Simulation summary

HSE12s gives a film, in (110) orientation, of Pd2AuBi (~9 Å thick, outermost Au replaced by Pt) a work function of 4.72 eV. PET-OMat-S (machine-learned potential) predicts that KLiTe in P4/nmm has a shear modulus (Hill average) of 12.44 GPa, a Young's modulus (Hill average) of 30.77 GPa, an elastic constant C11 of 40.60 GPa, an elastic constant C12 of 7.17 GPa, an elastic constant C13 of 12.57 GPa and an elastic constant C33 of 30.04 GPa. GGA-PBEsol predicts that tetragonal Ca3Zn2Ga in #123 has a formation energy of -0.29 eV/atom. HSE06 predicts that the point defect Hg_{Al} (4-fold site) in hexagonal Ba3Sr2Al5Sn in #187 (1 in every 20 substituted) has a density of states within about 0.4 eV of the Fermi level of 0.331 states/eV per atom. GGA-PBEsol gives the (10-10) surface of CoIn8 in P-62m (6.7 Å film) a work function of 4.32 eV. HSE06 gives Ba4Sn3Ge9 in Cm a theoretical band gap of 0.00 eV. HSE06 predicts that the (010) face of orthorhombic MnFe3Co2 in #65 (17.9 Å slab) has a work function of 4.86 eV. optPBE-vdW gives the (10-11) face of rhombohedral Co2ZnSn4 in #166 (10.8 Å slab) (remark: doubtful: it includes the strain energy of another functional's geometry) a surface energy of 0.87 J/m2. PET-MAD-S 1.6 (machine-learned potential) predicts that rhombohedral Ca3La2 in #166 has a formation energy of 0.01 eV/atom. r²SCAN gives the point defect Nb_{W} in orthorhombic K3HWOS4 in #31 (1 in every 4 substituted) a lattice constant a of 9.627 Å, a lattice constant b of 6.423 Å, a lattice constant c of 8.139 Å, a mean distance from the doped site to its nearest neighbour of 1.771 Å and a change in volume per atom of 0.306 %. HSE06 predicts that the neutral point defect V_{Ti} (site 3 of 3) in rhombohedral LiTi3O6 in #146 (40 atoms per supercell) has a net spin moment of the cell of 0.000 μB and a largest spin moment on one atom of 0.000 μB. MACE-MPA-0 (machine-learned potential) gives monoclinic Bi3SbO2S4 in #8 (remark: doubtful: it relaxed to a cell whose proportions differ from the given one's by over 8%) a shear modulus (Hill average) of 15.95 GPa, a Young's modulus (Hill average) of 41.19 GPa, a highest zone-centre vibration of the computed cell of 529.6 cm⁻¹, a Poisson's ratio (Hill average) of 0.291, a longitudinal speed of sound in a polycrystal of 2.910 km/s and a transverse speed of sound in a polycrystal of 1.579 km/s. HSE06 predicts that the (100) face of tetragonal Cd3SnSe4 in #121 (9.4 Å slab) has a surface energy of 0.59 J/m2. GGA-PBEsol predicts that the neutral point defect Nb_{Te} in rhombohedral Rb3NbSe3Te in #160 (32 atoms per supercell, pure elements as reference) has a formation energy of 7.54 eV. SOGGA predicts that the neutral point defect Sn_{i} in trigonal Au3In4Sn2 in #164 (36 atoms per supercell) has a density of states within about 0.4 eV of the Fermi level of 0.360 states/eV per atom. PBEsol+SOC gives tetragonal Na6S2O9 in #139 a theoretical widest gap near the Fermi level of 3.157 eV and a theoretical gap between filled and empty levels of 3.157 eV. r²SCAN gives Zr substituting for Ta (site 3 of 4) in HfTa2WC4 in R3m (6.25% Zr) (remark: doubtful: the cells may differ in a second way, such as a distortion that only some of them made, so their differences needn't come from the stated change) a density of states within about 0.4 eV of the Fermi level of 0.263 states/eV per atom. HSE06 gives triclinic lanthanum disilicate (La2Si2O7) in #1 a lattice constant a of 6.755 Å, a lattice constant b of 6.948 Å and a lattice constant c of 6.990 Å. GGA-PBEsol predicts that cubic Laves phase HoPt2 has a lattice constant a of 7.588 Å. Measurements on it find a = 7.586 Å (diffraction). HISS gives the (10-11) face of trigonal Mg2ScPd2 in #164 (12.7 Å slab) a density of states within about 0.2 eV of the Fermi level of 0.460 states/eV per atom. GGA-PBEsol gives the neutral point defect V_{Ti} in triclinic iron dititanate (FeTi2O5) in #2 (32 atoms per supercell) (remark: doubtful: two programs disagree under PBEsol) a theoretical widest gap near the Fermi level of 0.456 eV and a theoretical gap between filled and empty levels of 0.456 eV. GGA-PBEsol predicts that the point defect Ge_{Ga} in cubic HfFeCoGa in #216 (1 in every 8 substituted) has a substitution energy of -0.02 eV. PET-OMat-S (machine-learned potential) gives AgInZrTe3 in P21/m a lowest optical phonon at the zone centre (negative if imaginary) of 26.32 cm⁻¹. r²SCAN predicts that the (001) face of tetragonal Rh2Zn in #139 (5.5 Å slab) has a surface energy of 2.84 J/m2. HSE06 predicts that the neutral point defect V_{Se} (site 3 of 4) in a sheet of Nb3WSe8 (36 atoms per supercell) has a density of states within about 0.4 eV of the Fermi level of 0.266 states/eV per atom. HSE06 predicts that the neutral point defect V_{Te} (site 2 of 2) in monoclinic Zr2Te in #12 (36 atoms per supercell) has a density of states within about 0.4 eV of the Fermi level of 0.522 states/eV per atom. MACE-MPA-0 (machine-learned potential) predicts that monoclinic AgAlSiTe2Se2 in #5 has a volume of 28.7 Å³/atom. LDA gives ZrRhZnIn in F-43m a density of states within about 0.4 eV of the Fermi level of 0.415 states/eV per atom. MEAM (force field) predicts that tetragonal Pt4Ni in #87 has a volume of 14.3 Å³/atom. BEEF-vdW predicts that tetragonal Nb3Hg2 in #139 has a volume of 20.1 Å³/atom. vdW-DF3-opt2 gives the (11-20) face of rhombohedral Sc2InS in #160 (7.0 Å slab) a density of states within about 0.2 eV of the Fermi level of 0.861 states/eV per atom. DD-r2SCANH gives orthorhombic silica (SiO2) in #19 a theoretical widest gap near the Fermi level of 10.51 eV and a theoretical gap between filled and empty levels of 10.51 eV. In experiments on SiO2 (quartz, P3121), the band gap is 9.0 eV (approximate).